Computed values

barium zirconium borate [R-3]
functional: r2SCAN, at 300 K with vibrations
vibrationally corrected r²SCAN volume at 300 K: 13.26 Å^3/atom
measured: BaZr(BO3)2 (R3c): volume 13.07 Å³/atom (diffraction)

Al<sub>4</sub>Sb<sub>2</sub>O<sub>9</sub> [Pbam]
functional: HSE06
theoretical energy band gap: 4.1 eV

orthorhombic SrSnO3 [Pnma]
functional: r2SCAN
ρ: 6.37 g/cm3
formation energy with respect to competing phases: -39 meV/atom
E<sub>coh</sub> per atom: 5.20 eV/atom
measured: density 6.434 g/cm³ (perovskite, from unit-cell volume)

Y2GaI2 [P-3m1]
functional: optB86b-vdW
ρ: 5.28 g/cm3
formation energy with respect to competing phases: 21 meV/atom
total DOS at the Fermi energy: 0.37 per eV per atom

A15 Mo<sub>3</sub>Re
functional: r2SCAN
mean atomic volume: 16 Å^3/atom

Li2Sr2SbP [P-6m2]
functional: r2SCAN+rVV10
net spin moment: 0.0 μB/atom

lithium peroxide [P-6m2]
functional: r2SCAN
enthalpy of formation: -1.5 eV/atom
measured: Li2O2 (hexagonal, P63/mmc): formation enthalpy -636 kJ/mol

scandium oxysulfide [P6<sub>3</sub>/mmc]
functional: rev-vdW-DF2
mean atomic volume: 13 Å^3/atom
measured: volume 13.43 Å³/atom (diffraction)

NaNi<sub>2</sub>O<sub>4</sub> [Pm]
functional: r2SCAN
ρ: 4.47 g/cm3
E<sub>coh</sub> per atom: 4.34 eV/atom
total DOS at the Fermi energy: 0.07 per eV per atom

Li4RuH5 [I4/m]
functional: r2SCAN
mean atomic volume: 8 Å^3/atom

Cs<sub>2</sub>Sn<sub>2</sub>O<sub>3</sub> [Pnma]
functional: r2SCAN+rVV10
net spin moment: 0.0 μB/atom

gallium oxide [P2<sub>1</sub>]
functional: r2SCAN
ε<sub>s</sub>: 13
measured: Ga2O3 (β, monoclinic, C2/m): static permittivity 10

CuInP2Se6 [R3]
functional: a calculation of effective masses (r2SCAN on HSE06+D3's structure, without spin-orbit coupling)
effective hole mass m<sub>h</sub>* along the direction of smallest mass: 0.76 m0
maximum eigenvalue of the hole effective-mass tensor: 8.17 m0
splitting between the top two valence bands at the VBM: 0.06 eV
minimum CB to CB+1 separation ΔE<sub>min</sub> around the CBM: 0.84 eV
closest approach in energy of the top valence band to the next lower band around the VBM: 0.00 eV

RbCd(NO<sub>2</sub>)<sub>3</sub> [R3]
functional: HSE06
net spin moment: 0.0 μB/atom

LiSc(CN2)2 [P2/m]
functional: r2SCAN, of the electrons alone
birefringence Δn: 0.824
index of refraction (n): 2.105

Na<sub>2</sub>PbSeBr<sub>2</sub> [I4/mmm]
functional: r2SCAN
splitting between the top two valence bands at the VBM: 1.24 eV
minimum CB to CB+1 separation ΔE<sub>min</sub> around the CBM: 0.60 eV
closest approach in energy of the top valence band to the next lower band around the VBM: 1.17 eV
larger of the average electron and hole effective masses in r2SCAN: 0.19 m0

MoSi2-type TaNi<sub>2</sub>
functional: r2SCAN
electron-phonon resistivity at 300 K: 18 μΩ cm

PrCd<sub>3</sub> [Fm-3m]
functional: PBEsol, harmonic
PBEsol frequency of the lowest zone-center optical mode (imaginary given as negative): 91 cm^-1
PBEsol maximum zone-center phonon frequency without the nonanalytic term: 142 cm^-1
PBEsol-calculated frequency of the lowest-lying cell-doubling phonon (negative for an unstable mode): 38 cm^-1
largest imaginary phonon frequency (PBEsol, given as negative, 0 if none): 0 cm^-1
maximum phonon frequency (PBEsol): 156 cm^-1
average phonon frequency (PBEsol): 93 cm^-1

TiRh [Cmcm]
functional: r2SCAN, from the Fermi surface
mean plasma energy ħω_p: 2.43 eV

Ga<sub>3</sub>B<sub>5</sub>P<sub>6</sub>O<sub>24</sub>(PO<sub>4</sub>)<sub>2</sub> [P-4]
functional: r2SCAN
ρ: 3.02 g/cm3
formation energy with respect to competing phases: 19 meV/atom
E<sub>coh</sub> per atom: 5.68 eV/atom

GaAlSnSb<sub>2</sub> [Pnma], temperature: 300
functional: PET-MAD, anharmonic (SCPH), on a structure that the potential relaxed and DFT didn't
static ω<sub>min</sub> in the supercell (SCPH, ML potential, T = 300 K): 14 cm^-1
lowest cell-doubling ω<sub>static</sub> (SCPH, 300 K, MLIP): 14 cm^-1
degree of anharmonicity at 300 K with zero-point vibrations included (SCPH, ML potential): 0.19
SCPH phonon free energy at 300 K using a machine learning interatomic potential: -33.7 meV/atom
lowest temperature of dynamical stability from SCPH with an MLIP: 0.0 K

NaBiSn<sub>2</sub>Te<sub>4</sub> [C2/m]
functional: r2SCAN+rVV10
minimum optical vibrational frequency: 34 cm^-1
frequency of the highest optical mode at the Γ point (LO–TO splitting included): 156 cm^-1

IrI2F2 [Cmmm]
functional: rev-vdW-DF2
net spin moment: 0.0 μB/atom

Ba<sub>2</sub>GePoO<sub>6</sub> [Fm-3m]
functional: HSE06
enthalpy of formation: -2.0 eV/atom

GaSeBr [P3m1]
functional: r2SCAN with spin-orbit coupling
overall single-axis fraction of the CBM spin texture (r2SCAN): 50 %
valley splitting Δ<sub>v</sub> of the valence band edge at the r²SCAN level: 0.000 meV

Mo<sub>3</sub>Te<sub>2</sub>O<sub>15</sub> [Cc]
functional: r2SCAN
enthalpy of formation: -1.6 eV/atom

K<sub>3</sub>Cu<sub>3</sub>P<sub>2</sub> [R-3m]
functional: r2SCAN+rVV10
net spin moment: 0.0 μB/atom

Hf2BeSiTe [P-6m2]
functional: r2SCAN
enthalpy of formation: -0.8 eV/atom

LaCuTeSe [P2<sub>1</sub>/m]
functional: r2SCAN
ε<sub>s</sub>: 18

SrZn3O4 [I-42m]
functional: HSE06
theoretical minimum direct energy gap: 2.98 eV
ρ: 5.30 g/cm3
formation energy with respect to competing phases: 83 meV/atom

ReRuOs<sub>2</sub> [Pmm2], element: Ru
functional: PBEsol, harmonic
PBEsol frequency of the lowest zone-center optical mode (imaginary given as negative): 117 cm^-1
PBEsol maximum zone-center phonon frequency without the nonanalytic term: 233 cm^-1
PBEsol-calculated frequency of the lowest-lying cell-doubling phonon (negative for an unstable mode): 101 cm^-1
largest imaginary phonon frequency from PBEsol (shown as negative, 0 if none): 0 cm^-1
maximum phonon frequency (PBEsol): 251 cm^-1
average phonon frequency (PBEsol): 175 cm^-1

lutetium monotelluride [P-6m2]
functional: r2SCAN+rVV10, from the Fermi surface
mean plasma energy ħω_p: 2.96 eV